Simulation summary

The (110) face of cesium hexafluorosilicate (space group #225) (6.3 Å film) was studied in DFT-PBEsol, where its ionization energy equals 7.7 eV.
Within HSE06@PBE, a thin film exposing the (11-20) face of Al1 B1 N2 (about 9 Å thick ({110} on the underlying cubic axes), with P for the outermost N) is found to have an ionization energy of 6.1 eV.
The (110) face of O2 S1 Zn3 (space group #36) (5.1 Å film) was studied in DFT (r2SCAN), where its ionization energy equals 6.5 eV.
Within DFT (r2SCAN), the (010) face of Al2 In1 Sb3 (space group #44) (6.7 Å film) is found to have an ionization energy of 5.0 eV.
The (10-10) face of zinc oxide (8.5 Å film) was studied in DFT-PBE, where its ionization energy equals 5.8 eV. As measured, it has an ionisation energy of 7.82 eV ((10-10) face).
The (100) surface of BaBiO2Br (space group I4mm) (4.1 Å film) was studied in DFT-PBE, where its ionization energy equals 5.5 eV.
A freestanding sheet of indium monoselenide (space group #160) (3 layers) was studied in optB86b-vdW, where its ionization energy equals 5.6 eV.
Within vdW-DF-cx, the (100) face of orthorhombic barium hydride (16.6 Å film) is found to have an ionization energy of 4.5 eV.
Within DFT (LDA), the (11-20) face of C1 Li4 Sr1 Te1 (space group #160) (4.3 Å film) (remark: doubtful: the cells may differ in a second way, such as a distortion that only some of them made, so their differences needn't come from the stated change) is found to have an ionization energy of 2.7 eV.
Within LAK, a freestanding sheet of aluminum nitride is found to have an ionization energy of 5.5 eV.
Within HSE06@PBE, the (110) face of rock-salt lead selenide (space group #225) (8.7 Å film) is found to have an ionization energy of 4.9 eV.
Within hybrid DFT (HSE06), the (100) face of Pb1 Se5 Sn4 (space group #139) (8.6 Å film) is found to have an ionization energy of 4.9 eV.
A (001) film of CaBr2 (about 11 Å thick) was studied in LAK, where its ionization energy equals 6.8 eV.
The (001) face of Ge1 O4 Si1 (space group #13) (7.0 Å film) was studied in DFT-PBE, where its ionization energy equals 7.2 eV.
Within DFT (LDA), the (11-20) face of Mg1 O2 Zn1 (space group #187) (3.5 Å film) is found to have an ionization energy of 5.2 eV.
The (010) surface of SnGeSTe (space group Cm) (8.4 Å film) was studied in DFT (r2SCAN), where its ionization energy equals 4.9 eV.
Within PBE+D3(BJ), the (11-20) face of Al2 As1 Ga1 P2 (space group #156) (3.9 Å film) is found to have an ionization energy of 5.9 eV.
The neutral Te vacancy (site 1 of 5) in a sheet of Ge2 Sb4 Se3 Te5 (28-atom cell) was studied in DFT-PBEsol (remark: doubtful), where its ionization energy equals 5.5 eV.
Within DFT (LDA), a freestanding sheet of indium(III) bromide (space group #12) (2 layers) is found to have an ionization energy of 7.0 eV.
The (11-20) face of As1 Ga3 P1 Sb1 (space group #156) (8.2 Å film) was studied in DFT-PBE, where its ionization energy equals 4.9 eV.
Within DFT (LDA), the (11-20) surface of w-BN (space group P63mc) (10.2 Å film) is found to have an ionization energy of 7.0 eV.
Within DFT-PBEsol, a freestanding sheet of S3 Se1 Sn3 Te2 (remark: doubtful) is found to have an ionization energy of 5.8 eV.
The (110) surface of zinc-blende SnC (space group F-43m) (5.3 Å film, hydrogen-capped) was studied in HSE06+D3(BJ), where its ionization energy equals 5.2 eV.
A sheet of alpha-SnSe (space group Pnma) (3 layers) was studied in RPBE+SOC, where its ionization energy equals 4.2 eV. Experimentally, SnSe (orthorhombic (GeS-type, Pnma)) has an ionisation energy of 4.92 eV ((100) face, XPS secondary cut-off).
The (11-20) face of potassium yttrium tetrafluoride (space group #166) (4.0 Å film) was studied in DFT-PBE, where its ionization energy equals 7.9 eV.
Within DFT-PBEsol, the (100) face of perovskite sodium antimonate (space group #62) (5.5 Å film) is found to have an ionization energy of 6.0 eV.
Within hybrid DFT (HSE06), the (11-20) face of rhombohedral germanium telluride (4.2 Å film) is found to have an ionization energy of 4.9 eV.
The (010) surface of SrCl2 (space group Pnnm) (13.3 Å film) was studied in DFT-PBE, where its ionization energy equals 7.5 eV.
The (110) face of CsCl-type potassium iodide (15.4 Å film) was studied in r2SCAN+D4, where its ionization energy equals 5.3 eV. When KI (Fm-3m) is measured, the ionisation energy is 7.3 eV (photoemission threshold).
Within vdW-DF-C09, a freestanding sheet of alpha-platinum dioxide (space group #164) (2 layers) is found to have an ionization energy of 7.2 eV.
A sheet of Bi2BrI5 (space group Cm) (2 layers) was studied in PBE+D3(BJ) (remark: doubtful), where its ionization energy equals 6.5 eV.
Within hybrid DFT (HSE06), the (11-20) surface of Ge5Si (space group P3m1) (4.0 Å film, hydrogen-capped) is found to have an ionization energy of 5.4 eV.